Calculated properties

Cs3H2F (Cmcm) by M06-SX → calculated band gap 3.63 eV
C₁₅H₁₀O₂ (P-1, no. 2), P = 1.5 GPa by HSE06+D3 → calculated band gap 2.41 eV
MgTi₂N (C2/m, no. 12), cell parameters taken from MgZr₂N by r2SCAN+rVV10 → calculated band gap 0.00 eV
LaGaB₂O₆ (R-3, no. 148), cell parameters taken from YGaB₂O₆ by HSE06 → calculated band gap 7.06 eV
silane (C2/c, no. 15) by PBEsol+SOC → calculated band gap 5.68 eV
SrCa₂Cr₃Ni₃P₆ (F222, no. 22), P = 9 GPa by M06-SX → calculated band gap 0.00 eV
CdZrO3 (Pnma) by LDA → calculated band gap 2.43 eV
Al₇P₄Sb₃ (R3m, no. 160), cell parameters taken from Ga₇P₄Sb₃ by TPSS → calculated band gap 0.24 eV
TiPt₂Si₆ (P-3m1, no. 164) by HSE06 → calculated band gap 0.00 eV
In2S3 (Cc), -3% uniaxial strain along [010] by CAM-B3LYP → calculated band gap 5.38 eV [measured: unstrained In2S3 (β, I41/amd): band gap 2.1 eV (indirect)]
Y4Ag3Zn (P4/mmm), -1% biaxial strain in the (001) plane by r²SCAN → calculated band gap 0.00 eV
CsH (Pm-3m), +3% biaxial strain in the (111) plane by GW (G0W0 from PBE) → calculated band gap 4.39 eV [measured: CsH (Fm-3m): band gap 4.4 eV (at zero pressure)]
ZrCuSi (P6₃/mmc, no. 194) by PBEsol → calculated band gap 0.00 eV
U₂Pt₂Sn (P4/mbm, no. 127), [100]–[001] shear strain: +4.5% by r²SCAN → calculated band gap 0.00 eV [measured: unstrained U2Pt2Sn (P42/mnm): band gap 0 eV (a metal, no gap)]
IrTeBr (P3m1) by DD-RSH-CAM → calculated band gap 2.02 eV
TaNb3P8 (P1) by WC → calculated band gap 0.00 eV
AlInPSb (Pm, no. 6) by PBE0 → calculated band gap 1.55 eV
Ba₃In₂O₆ (I4/mmm, no. 139) by WC → calculated band gap 0.92 eV [measured: band gap 2.8 eV (tetragonal, powder)]
CuAg₅As₂S₈ (C2, no. 5), P = 2 GPa by PBEsol → calculated band gap 0.17 eV
Ca₃In₂O₆ (I4/mmm, no. 139) by r²SCAN → calculated band gap 1.54 eV
R-niobium pentoxide (C2/m, no. 12) by revPBE0 → calculated band gap 4.57 eV [measured: Nb2O5 (phase not stated): band gap 3.4 eV (n-type)]
CdZn₂S₃ (P3m1, no. 156) by WC → calculated band gap 1.34 eV
CH₃F (P2₁/c, no. 14) by LDA → calculated band gap 6.45 eV
Sc4IrCu3 (I4/mmm), I4/mmm order with 50% unlike pairs by r²SCAN → calculated band gap 0.00 eV